Calculated properties

[DD-r2SCANH] PNO (I212121), +2% biaxial strain in the (010) plane: computed direct gap Eg,dir = 8.821 eV
[r2SCAN meta-GGA] ordered Mg0.8Zn0.2S (I-4m2, #119): volume = 22.0 Å³/atom
[rSCAN] ZnIn2S2Se2 (P1): computed E_gap = 1.64 eV
[PET-OMat-S (machine-learned potential)] In2TiAlSb2P2 (P1) (remark: without LO-TO splitting): highest phonon wavenumber at q = 0 (without LO–TO splitting) = 389 cm-1
[PBEsol+SOC] Nb7Pt intermetallic (I4/mmm, #139), on the lattice of V7Pt: computed E_gap = 0.00 eV
[vdW-DF2] ordered Hf0.5Zr0.5S1.5Te0.5 (Cm, #8), +1.5% biaxial strain in the (100) plane: ΔE vs. the undeformed cell = 4.252 meV atom⁻¹, mean in-plane stress (negative in compression) = 1.680 GPa
[r2SCAN meta-GGA] indium tin antimonide InSnSb (P3m1, #156), -1.5% uniaxial strain along [0001]: a = 4.357 Å, lattice constant c = 5.362 Å, mass per unit volume = 6.692 g/cm3, mean nearest-neighbour distance = 3.022 Å, shortest Sn nearest-neighbour distance = 2.983 Å, largest Sn–ligand distance in the first coordination shell = 3.180 Å
[r2SCAN meta-GGA] chalcopyrite ZnGeSb2 (remark: without LO-TO splitting): highest phonon wavenumber at q = 0 (without LO–TO splitting) = 227 cm-1
[optB88-vdW] KGeTaO5 (C2/c, #15) (remark: doubtful: it includes the strain energy of another functional's geometry): enthalpy of formation = -2.54 eV atom⁻¹
[r2SCAN+D4] gallium sulfide GaS (Pnnm, #58): computed direct gap Eg,dir = 2.516 eV [expt.: GaS (hexagonal, P63/mmc): smallest direct gap = 3.05 eV]
[r2SCAN meta-GGA] hexagonal BaBr2 (P-62m), +3% uniaxial strain along [1-100], other dimensions held: ε(0) = 13.3
[QSGW] Na3As-type Na3Sb, at 8 GPa: computed E_gap = 2.41 eV [expt.: Na3Sb (α, P63/mmc) at ambient pressure: band gap = 1.1 eV]
[DFT (PBEsol)] SrCaPt2Cd intermetallic (Imm2, #44): volume = 23.0 Å³/atom
[DFT-LDA] LaCu2BiO2Se2 (P4mm): enthalpy of formation = -1.50 eV atom⁻¹
[r2SCAN meta-GGA] titanium chromium carbide Ti4CrC4 (I4/m, #87) (remark: without LO-TO splitting): highest phonon wavenumber at q = 0 (without LO–TO splitting) = 717 cm-1
[r2SCAN+SOC] lanthanum ruthenium arsenide LaRu2As2 (I4/mmm, #139): enthalpy of formation = -0.87 eV atom⁻¹
[r2SCAN+SOC] TiV6Ga intermetallic (Amm2, #38), on the lattice of TiNb6Ga: D(E) averaged from about 0.2 eV below to about 0.2 eV above EF = 1.424 states/eV per atom
[TM] GaB2P3 (P3m1): enthalpy of formation = -0.15 eV atom⁻¹
[HISS] Hg3ZnSe4 (Amm2), at 2 GPa: volume = 26.3 Å³/atom
[r2SCAN meta-GGA] strontium platinum antimonide SrPtSb2 (Cmmm, #65): volume = 27.4 Å³/atom
[r2SCAN meta-GGA] Li2Ba2ZrSe4S (Cm, #8): ε∞ (isotropic average) = 5.896, directionally averaged long-wavelength refractive index = 2.428
[HSE03+SOC] ZnCu7 intermetallic (Fm-3m, #225): D(E) averaged from about 0.2 eV below to about 0.2 eV above EF = 0.244 states/eV per atom
[rVV10] ordered Sc2GeBr1.5Cl0.5 (Cm, #8): volume = 24.6 Å³/atom
[HSE03] ordered Sn0.5Ge0.25Si0.25 (P3m1, #156): computed E_gap = 0.00 eV
[HSE06 hybrid DFT] NaLi3B2F10 (C2/m), +1% biaxial strain in the (001) plane (remark: doubtful: two programs disagree under PBEsol): lattice constant c = 5.546 Å
[r2SCAN+rVV10] In5Al3P8 (R3m): computed direct gap Eg,dir = 1.555 eV
[PET-OMat-S (machine-learned potential)] zinc gallium selenide ZnGa2Se4 (P-42m, #111) (remark: without LO-TO splitting): highest phonon wavenumber at q = 0 (without LO–TO splitting) = 257 cm-1 [expt.: ZnGa2Se4 (alloy, I-42m): highest zone-centre phonon = 265.3 cm⁻¹ (Raman)]
[HSE06 hybrid DFT] Ga4AlAs3N2 (C2): frequency of the lowest Γ-point optical mode (negative values denote imaginary frequencies) = 109.4 cm-1
[rVV10] Sc3VO4Br4 (Fmm2, #42), at 6 GPa: net magnetization = 0.17 Bohr magnetons per atom
[r2SCAN meta-GGA] SrCu2Ga3 intermetallic (P6/mmm, #191): enthalpy of formation = -0.33 eV atom⁻¹
[HSE06 hybrid DFT] Nb2CuCS2 (P3m1, #156), at 10 GPa (remark: without LO-TO splitting): highest phonon wavenumber at q = 0 (without LO–TO splitting) = 691 cm-1
[r2SCAN meta-GGA] ScIn6GaN8 (P3m1): frequency of the lowest Γ-point optical mode (negative values denote imaginary frequencies) = 39.01 cm-1, average κL at 300 K = 43.99 W/(m·K), lattice thermal conductivity perpendicular to the c axis at 300 K = 53.40 W/(m·K), phonon thermal conductivity along the c-axis at 300 K = 25.17 W/(m·K), directionally averaged lattice thermal conductivity at 300 K without isotope scattering = 44.43 W/(m·K)